DFT results

According to DFT (r2SCAN), FrH (francium hydride) (space group Fm$\bar{3}$m, cubic) has a mean atomic volume of 34 A^3/atom.
At the DFT (r2SCAN) level, GdAuO$_{3}$ (gadolinium gold oxide) (space group Pnma, orthorhombic) shows a mean atomic volume of 14 A^3/atom.
At the r2SCAN+rVV10 level, AuS (gold monosulfide) (space group P2$_{1}$/c, monoclinic) shows a mean atomic volume of 20 A^3/atom.
According to r2SCAN+U, K2Ni2(SO4)3 (space group P213) has a mean atomic volume of 13 A^3/atom. Experiment gives K2Ni2(SO4)3 (P213) a volume of 12.55 Å³/atom (diffraction).